Calculated properties

PBEsol predicts that NbLaO4 in Cmmm, orthorhombic (1.5 GPa) has a calculated Eg^dir of 2.425 eV. When NbLaO4 (monoclinic fergusonite, C2/c) at ambient pressure is measured, the band gap is 4.35 eV (powder, UV-vis diffuse reflectance).

LDA gives ZrTe2 in P-3m1, trigonal (+1% (0001) biaxial strain) (remark: without LO-TO splitting) an ω_max(Γ) of 219 cm-1.

PBE+D3(BJ) gives In3La5 in P6_3/mcm, hexagonal (remark: doubtful: it relaxed to a cell whose proportions differ from the given one's by over 8%) a formation energy from the elements of -0.37 eV per atom.

PBEsol predicts that Al2NiRu in Cmmm, orthorhombic ([100] axis strained uniaxially by +2%) has a first-shell Ni bond distance (max.) of 3.005 angstrom and a mean transverse strain ε_trans of -0.539 %.

PW91 gives In5Ni6Pd in Imm2, orthorhombic (+1% (001) biaxial strain) a D(E) averaged from about 0.4 eV below to about 0.4 eV above EF of 0.609 states/eV per atom.

PBE+U gives MgTl2FeF7 in Imma a formation energy from the elements of -2.77 eV per atom.

PBEsol gives Zn4Ga2O7 in P63/mmc (+1.5% uniaxial strain along [11-20]) a cell volume per atom of 11.3 Å³/atom.

PBEsol gives Cd3S2Se in P3m1, trigonal a calculated band-gap energy of 0.69 eV.

PBE predicts that simple cubic Sb (remark: doubtful) has a D(E) averaged from about 0.2 eV below to about 0.2 eV above EF of 0.498 states/eV per atom and a mean carrier speed at the Fermi energy of 15.84 10⁵ m/s.

MACE-MPA-0 (machine-learned potential) predicts that NbZrSr2O6 in P4/mmm, tetragonal has a cell volume per atom of 14.2 Å³/atom.

r2SCAN predicts that Zn4S3Te in Cm, monoclinic (-1% (001) biaxial strain) has an a-axis length of 14.46 angstrom, a b-axis lattice constant of 3.905 angstrom, a unit cell dimension c of 6.824 angstrom, a ρ of 4.701 g cm⁻³, a ⟨dNN⟩ of 2.367 angstrom and a shortest Zn–neighbor distance in the first coordination shell of 2.318 angstrom.

PBEsol gives AlInO3 in R3m, rhombohedral (-2% (11-20) biaxial strain) (remark: doubtful) a directionally averaged hole effective mass (harmonic mean) of 1.580 m_0.

PET-OMat-S+D3(BJ) (machine-learned potential) gives Ti3HfO8 in C2/m, monoclinic ([001] axis strained uniaxially by -0.75%) a cell volume per atom of 11.0 Å³/atom.

PBEsol gives In2GeGa2Te5 in R3m, rhombohedral (-1% (0001) biaxial strain) a D(E) averaged from about 0.2 eV below to about 0.2 eV above EF of 0.413 states/eV per atom and a ⟨σ∥⟩ (tension positive) of -0.657 GPa.

PBE predicts that Ti3ZrSi3Ge in Pm, monoclinic (-0.8% (001) biaxial strain) has a cell volume per atom of 16.0 Å³/atom.

LDA predicts that L10 CuNi in P4/mmm, tetragonal (+1.5% (100) biaxial strain) has a cell volume per atom of 10.7 Å³/atom.

MACE-MPA-0 (machine-learned potential) predicts that MnTiAsP in P3m1 (remark: without LO-TO splitting) has an ω_max(Γ) of 289 cm-1.

PBE+U gives MnCoKF6 in Imma, orthorhombic an a-axis length of 7.274 angstrom, a b-axis lattice constant of 7.775 angstrom and a unit cell dimension c of 10.11 angstrom.

SevenNet-l3i5 (machine-learned potential) gives Bi4Mn2CaBa in P4mm, tetragonal (-1% (100) biaxial strain) (remark: not the ground state) a cell volume per atom of 29.7 Å³/atom.

PBEsol gives Sn2Cu2Ni3Co in Pm, monoclinic a cell volume per atom of 12.8 Å³/atom.

LDA gives LiNa5S6 in Amm2, orthorhombic (-0.75% (001) biaxial strain) a directionally averaged hole effective mass (harmonic mean) of 0.938 m_0.

PBE gives zinc-blende CdTe in F-43m, cubic an a-axis length of 6.621 angstrom, a ρ of 5.492 g cm⁻³ and a ⟨dNN⟩ of 2.867 angstrom. When it is measured, a = 6.477 Å (cubic) and the density is 5.86 g/cm³ (300 K).

PBE predicts that Co3IrGeSi3 in R3, rhombohedral (5 GPa) has a cell volume per atom of 11.7 Å³/atom.

PBEsol gives pyrochlore Ti2La2O7 in Fd-3m, cubic a ρ of 5.781 g cm⁻³, a ⟨dNN⟩ of 2.055 angstrom, an a-axis length of 10.37 angstrom and a mean Ti-site bond distance (CN = 6) of 1.983 angstrom. In experiments on Ti2La2O7 (P21), the density is 5.6 g/cm³.

revTPSS gives GaIn2ScN4 in C2/m, monoclinic a calculated Eg^dir of 1.161 eV.

PET-OMat-S (machine-learned potential) predicts that SnSi3C4 in P3m1, trigonal has a G_Hill of 141.0 GPa, a Young's modulus (Voigt–Reuss–Hill average) of 333.3 GPa, a single-crystal elastic constant C11 of 366.3 GPa, a single-crystal elastic constant C12 of 82.39 GPa, a single-crystal elastic constant C13 of 58.29 GPa and a single-crystal elastic constant C33 of 443.2 GPa.

PBE+U gives Mn3Rb2CsF9 in P6_3/mmc, hexagonal a cell volume per atom of 17.1 Å³/atom.

r2SCAN predicts that WMo3N2 in Imm2 has a cell volume per atom of 12.1 Å³/atom.

LDA predicts that Al2PAs in P-4m2, tetragonal has a cell volume per atom of 21.2 Å³/atom.

PET-MAD-S 1.6 (machine-learned potential) predicts that GeSb2P2I2 in R3m, rhombohedral has a formation energy from the elements of 0.10 eV per atom.

Buckingham (force field) gives bronze-phase TiO2 ([010] axis strained uniaxially by -0.75%) a total energy per atom referenced to zero strain of 0.632 meV/atom and a tension-positive uniaxial stress of -2.283 GPa.

CHGNet 0.3.0 (machine-learned potential) predicts that NdS in Fm-3m (-2.4% uniaxial strain along [001]) has a total energy per atom referenced to zero strain of 5.929 meV/atom and a tension-positive uniaxial stress of -3.470 GPa.